Simulation summary

formula	symmetry	system	theory	remark	result	experiment
O3-CrLiO2	-	-	HSE	-	volume 9 Å³/atom	volume 8.76 Å³/atom (diffraction)
NiTlCs2O4	Aem2	-	r2SCAN+U	-	volume 21 Å³/atom	-
Li10Hg2O7	Fmm2	-	r²SCAN	-	computed least direct gap 2.52 eV	-
KIOF4	P1	-	r²SCAN	-	density 3.49 g/cm³; cohesive energy 3.06 eV/atom	-
AlGa2Ru2Co	P4/mmm	-	r²SCAN	-	bulk modulus 199 GPa	-
Ta6CN2	P-31m	-	r²SCAN	-	magnetic moment 0.0 μB/atom	-
W2ZnO4	Fd-3m	-	r2SCAN+U	-	formation energy -1.6 eV/atom	-
defect chalcopyrite CdAl2Se4	I-4	-	an optimally tuned hybrid with spin-orbit coupling	-	computed band gap 3.6 eV	band gap 3.08 eV (13 K, optical energy gap)
UAl3C3	P63/mmc	-	r2SCAN+rVV10	the magnetic order is undecided	largest atomic moment 1.91 μB; magnetisation 0.34 T; size of the spin polarisation at Fermi level 5 %; lead of parallel spins over the best other order 0.0 meV per magnetic atom	-
ScLiK2H6	Fm-3m	nonmagnetic calculation	r²SCAN	-	volume 14 Å³/atom	-
SnK4Te4	P-421c	-	GGA-PBE	-	computed band gap 1.3 eV	-
Al2PaLa	Amm2	-	r²SCAN	the magnetic order is undecided	largest atomic moment 0.97 μB; magnetisation 0.00 T; size of the spin polarisation at Fermi level 0.0 %; lead of parallel spins over the best other order -2 meV per magnetic atom	-
MoCs2O4	C2/m	-	HSE	-	formation energy -2.1 eV/atom	MoCs2O4 (Pnma): formation enthalpy -1514.6 kJ/mol
Au2GdLa	Fm-3m	-	r²SCAN	-	bulk modulus 80 GPa	-
PtAgO3	Cc	-	r²SCAN	-	magnetic moment 0.2 μB/atom	-
β-SnCsI3	-	-	HSE	-	computed least direct gap 0.72 eV	-
Ca2CoO2Br2	I4/mmm	-	a learned potential, harmonic, on a structure that the potential relaxed and DFT didn't	-	lowest optical phonon at Γ (negative if imaginary) by a learned potential 80 cm⁻¹; highest phonon at Γ without the LO shift by a learned potential 624 cm⁻¹; lowest phonon among the waves that double the cell (negative if imaginary) by a learned potential -26 cm⁻¹; most imaginary phonon (negative, or 0 if there is none) by a learned potential -26 cm⁻¹; top of the phonon spectrum by a learned potential 712 cm⁻¹	-
Cr2CuTe3I	Ima2	-	r²SCAN	-	largest atomic moment 3.21 μB; magnetisation 0.38 T; size of the spin polarisation at Fermi level 75 %; lead of parallel spins over the best other order 24 meV per magnetic atom	Cr2CuTe3I (phase not stated): saturation moment per atom 0.586 μB (4 K, at 10 kOe)
ZrULi4N4	P2/m	-	r²SCAN	-	formation energy -1.2 eV/atom	-
Ni4WV	Pmmm	-	r²SCAN	-	magnetic moment 0.0 μB/atom	-
BrF5	Pnma	-	r²SCAN	-	computed least direct gap 4.38 eV	-
HfBaF6	Cmme	-	r2SCAN+rVV10	-	formation energy -4.2 eV/atom	-
Ge2AsN2	Cmc21	-	the learned potential PET-MAD, at its own relaxed structure and not DFT's	-	volume, as a learned potential alone relaxes it 15.72 Å³ per atom; formation energy, as a learned potential alone relaxes it 0.018 eV per atom; energy above rivals, as a learned potential alone relaxes it 141 meV per atom	-
CoBaO2	P3121	-	r2SCAN+U	-	density 5.63 g/cm³; energy above competing phases -20 meV/atom	-